{"formula": "CaF2-type cobalt disilicide", "measured": "a = 5.36 Å (fluorite, 298 K)", "xc": "r2SCAN", "a-axis length [angstrom]": 5.3155}
{"formula": "CuAuSn", "sg": "#139", "xc": "PBEsol", "a-axis length [angstrom]": 4.081, "lattice constant c [angstrom]": 12.7779}
{"formula": "zinc blende AlN with Mg on 4.17% of the cation sites and Si on 4.17% of the cation sites", "case": "stress-free, one quasi-random Al44Mg2Si2N48 cell", "xc": "r²SCAN+rVV10", "remark": "not checked against measurements", "a-axis lattice parameter [angstrom]": 4.369}
{"formula": "wurtzite-type AlN with calcium substituted on 16.7% and zirconium on 16.7% of the cation sites", "case": "(0001) film, ε_xx = ε_yy = 0%, single SQS cell (Al₃₂Ca₈Zr₈N₄₈)", "xc": "PBEsol", "remark": "not checked against measurements", "a-axis lattice parameter [angstrom]": 3.310, "c [angstrom]": 5.136}
{"formula": "polar Pca2₁ phase of Hf₀.₅Zr₀.₅O₂ with 12.5 cat.% Ce", "case": "(111) film, ε_xx = ε_yy = 0%, single SQS cell (Hf₁₄Zr₁₄Ce₄O₆₄)", "xc": "LDA", "remark": "not checked against measurements", "a-axis lattice parameter [angstrom]": 5.224, "b lattice parameter [angstrom]": 5.057, "c [angstrom]": 5.082}
{"formula": "perovskite (SrTiO₃)_8 containing 4 substitutional Ca at Sr positions", "case": "one quasi-random cell, (110) film clamped to the lattice of SrRuO3, space group Pm, pseudocubic axes a ≤ b", "xc": "LDA", "remark": "not checked against measurements; functionals give different space groups; for one orientation of the dopants", "cell length a [angstrom]": 3.803, "b-axis lattice constant [angstrom]": 3.859, "lattice constant c [angstrom]": 3.864, "volume per formula unit [Å^3]": 56.70}
{"formula": "polar orthorhombic (Pca21) ZrO2 with N on 3.12% of the anion sites and F on 3.12% of the anion sites", "case": "σ = 0, Zr₃₂O₆₀N₂F₂ supercell", "xc": "LDA", "remark": "not checked against measurements", "a-axis lattice parameter [angstrom]": 5.214, "b lattice parameter [angstrom]": 5.024, "c [angstrom]": 5.047}
{"formula": "polar Pca2₁ phase of HfO₂ with 6.25 cat.% Al and 6.25 cat.% Ta", "case": "(001) film, ε_xx = ε_yy = -2%, single SQS cell (Hf₂₈Al₂Ta₂O₆₄)", "xc": "LDA", "remark": "not checked against measurements", "a-axis lattice parameter [angstrom]": 5.075, "b lattice parameter [angstrom]": 4.842, "c [angstrom]": 5.045}
{"formula": "Au2HfAl", "sg": "Fm-3m", "measured": "a = 6.55 Å (Cu2AlMn type, from two-phase alloy of this nominal composition, X-ray powder diffraction)", "xc": "r2SCAN", "remark": "the lattice has imaginary phonons at 295 K in one or more functionals", "a-axis length [angstrom]": 6.573}
{"formula": "wurtzite-type AlN with boron substituted on 4.17% and lutetium on 4.17% of the cation sites", "case": "unstressed, disorder represented by a single Al₄₄B₂Lu₂N₄₈ quasirandom cell", "xc": "r2SCAN", "remark": "not checked against measurements", "a-axis lattice parameter [angstrom]": 3.110, "c [angstrom]": 4.975}
{"formula": "polar Pca2₁ phase of Hf₀.₅Zr₀.₅O₂ with 12.5 cat.% Gd and 12.5 cat.% Nb", "case": "unstressed, disorder represented by a single Hf₁₂Zr₁₂Gd₄Nb₄O₆₄ quasirandom cell", "xc": "LDA", "remark": "not checked against measurements", "a-axis lattice parameter [angstrom]": 5.216, "b lattice parameter [angstrom]": 5.026, "c [angstrom]": 5.045}
{"formula": "rock salt AlN", "case": "cell relaxed to zero stress", "xc": "r²SCAN+rVV10", "a-axis lattice parameter [angstrom]": 4.034}
{"formula": "wurtzite GaN with Zn on 16.7% of the cation sites and Hf on 16.7% of the cation sites", "case": "stress-free, one quasi-random Ga32Zn8Hf8N48 cell", "xc": "LDA", "remark": "not checked against measurements", "a-axis lattice parameter [angstrom]": 3.230, "c [angstrom]": 5.172}
{"formula": "wurtzite AlN with Sc on 16.7% of the cation sites", "case": "(0001) film at +3% biaxial strain, one quasi-random Al40Sc8N48 cell", "xc": "r2SCAN", "remark": "not checked against measurements", "a-axis lattice parameter [angstrom]": 3.279, "c [angstrom]": 4.866}
{"formula": "wurtzite ZnO with Li on 25% of the cation sites and In on 25% of the cation sites", "case": "stress-free, one quasi-random Zn24Li12In12O48 cell", "xc": "LDA", "remark": "not checked against measurements", "a-axis lattice parameter [angstrom]": 3.274, "c [angstrom]": 5.052}
{"formula": "Si-substituted rutile TiO₂ (1 Si_Ti per 8-f.u. cell)", "case": "(110) film, +2% epitaxial strain, C2 phase, parent rutile axes a ≤ b", "xc": "r²SCAN+rVV10", "remark": "not checked against measurements; for one orientation of the dopants", "cell length a [angstrom]": 4.559, "b-axis lattice constant [angstrom]": 4.559, "lattice constant c [angstrom]": 2.980, "volume per formula unit [Å^3]": 30.96, "largest deviation of α, β or γ from 90° [°]": 1.6}
{"formula": "perovskite (SrTiO₃)_8 containing 2 substitutional Ba at Sr positions", "case": "unstressed Cm phase, single quasi-random configuration, pseudocubic frame with a ≤ b ≤ c", "xc": "PBEsol", "remark": "not checked against measurements", "cell length a [angstrom]": 3.909, "b-axis lattice constant [angstrom]": 3.921, "lattice constant c [angstrom]": 3.921, "volume per formula unit [Å^3]": 60.11, "avg. ∠M–X–M (X = anion linking MX₆ octahedra) [°]": 174.8, "largest deviation of α, β or γ from 90° [°]": 0.1}
{"formula": "Zr₅Ni₄Al", "sg": "#83", "xc": "r2SCAN", "a-axis length [angstrom]": 7.165, "lattice constant c [angstrom]": 3.312}
{"formula": "dysprosium-doped AlN, hexagonal BN-like polymorph with planarity enforced, 16.7% cation-site doping", "case": "unstressed, disorder represented by a single Al₄₀Dy₈N₄₈ quasirandom cell", "xc": "PBEsol", "remark": "not checked against measurements", "a-axis lattice parameter [angstrom]": 3.408, "c [angstrom]": 4.374}
{"formula": "wurtzite ZnO with Mg on 66.7% of the cation sites", "case": "(0001) film at 0% biaxial strain, one quasi-random Mg32Zn16O48 cell", "xc": "LDA", "remark": "not checked against measurements", "a-axis lattice parameter [angstrom]": 3.229, "c [angstrom]": 5.059}
{"formula": "polar orthorhombic (Pca21) ZrO2 with Sb on 6.25% of the cation sites and compensating vacancies on 1.56% of the O sites", "case": "stress-free, one quasi-random Zr30Sb2O63 cell", "xc": "LDA", "remark": "not checked against measurements", "a-axis lattice parameter [angstrom]": 5.236, "b lattice parameter [angstrom]": 5.025, "c [angstrom]": 5.049}
{"formula": "vacancy-compensated Sr-doped Pca2₁ ZrO₂, Sr on 3.12% of cation sites and vacancies on 1.56% of O sites", "case": "unstressed, disorder represented by a single Zr₃₁SrO₆₃ quasirandom cell", "xc": "PBEsol", "remark": "not checked against measurements", "a-axis lattice parameter [angstrom]": 5.267, "b lattice parameter [angstrom]": 5.056, "c [angstrom]": 5.094}
{"formula": "layered hexagonal (held flat) AlN with In on 8.33% of the cation sites", "case": "clamped to the wurtzite phase's (0001) plane at 0% biaxial strain, one quasi-random Al44In4N48 cell", "xc": "r²SCAN+rVV10", "remark": "not checked against measurements", "a-axis lattice parameter [angstrom]": 3.138, "c [angstrom]": 4.523}
{"formula": "Ba₅Ga₅Sn", "sg": "#187", "measured": "a = 5.995, c = 10.86 Å (diffraction)", "xc": "r2SCAN", "a-axis length [angstrom]": 6.039, "lattice constant c [angstrom]": 10.899}
{"formula": "wurtzite AlN with Li on 4.17% of the cation sites and V on 4.17% of the cation sites", "case": "stress-free, one quasi-random Al44Li2V2N48 cell", "xc": "r2SCAN", "remark": "not checked against measurements", "a-axis lattice parameter [angstrom]": 3.118, "c [angstrom]": 4.976}
{"formula": "zincblende AlN containing substitutional Mg (2.08 at.%, cation basis) and O (2.08 at.%, anion basis)", "case": "unstressed, disorder represented by a single Al₄₇MgN₄₇O quasirandom cell", "xc": "LDA", "remark": "not checked against measurements", "a-axis lattice parameter [angstrom]": 4.347}
{"formula": "wurtzite Al0.75Sc0.25N with Y on 16.7% of the cation sites", "case": "(0001) film at +1% biaxial strain, one quasi-random Al28Sc12Y8N48 cell", "xc": "LDA", "remark": "not checked against measurements", "a-axis lattice parameter [angstrom]": 3.368, "c [angstrom]": 4.892}
{"formula": "ZrO₂ (polar orthorhombic, Pca2_1) co-doped with La on 6.25% and Ga on 6.25% of cation sites, with charge-compensating vacancies on 3.12% of the O sublattice", "case": "unstressed, disorder represented by a single Zr₂₈La₂Ga₂O₆₂ quasirandom cell", "xc": "r2SCAN", "remark": "not checked against measurements; the polar phase is strongly distorted", "a-axis lattice parameter [angstrom]": 5.298, "b lattice parameter [angstrom]": 5.105, "c [angstrom]": 5.137}
{"formula": "wurtzite GaN with Ca on 16.7% of the cation sites and Hf on 16.7% of the cation sites", "case": "(0001) film at +2% biaxial strain, one quasi-random Ga32Ca8Hf8N48 cell", "xc": "PBEsol", "remark": "not checked against measurements", "a-axis lattice parameter [angstrom]": 3.416, "c [angstrom]": 5.179}
{"formula": "rock salt-type Al₀.₇₅Sc₀.₂₅N:Ca,Zr (2.08% Ca, 2.08% Zr, relative to all cations)", "case": "unstressed, disorder represented by a single Al₃₄Sc₁₂ZrCaN₄₈ quasirandom cell", "xc": "r²SCAN+rVV10", "remark": "not checked against measurements", "a-axis lattice parameter [angstrom]": 4.204}
{"formula": "ZrO₂ in the polar orthorhombic Pca2_1 phase", "case": "(101) film, -2% epitaxial strain", "xc": "LDA", "remark": "not checked against measurements", "a-axis lattice parameter [angstrom]": 5.215, "b lattice parameter [angstrom]": 4.916, "c [angstrom]": 5.022}
{"formula": "Hf₀.₅Zr₀.₅O₂ (polar orthorhombic, Pca2_1) co-doped with La on 3.12% and Y on 3.12% of cation sites, with charge-compensating vacancies on 1.56% of the O sublattice", "case": "unstressed, disorder represented by a single Hf₁₅Zr₁₅LaYO₆₃ quasirandom cell", "xc": "r2SCAN", "remark": "not checked against measurements", "a-axis lattice parameter [angstrom]": 5.284, "b lattice parameter [angstrom]": 5.068, "c [angstrom]": 5.111}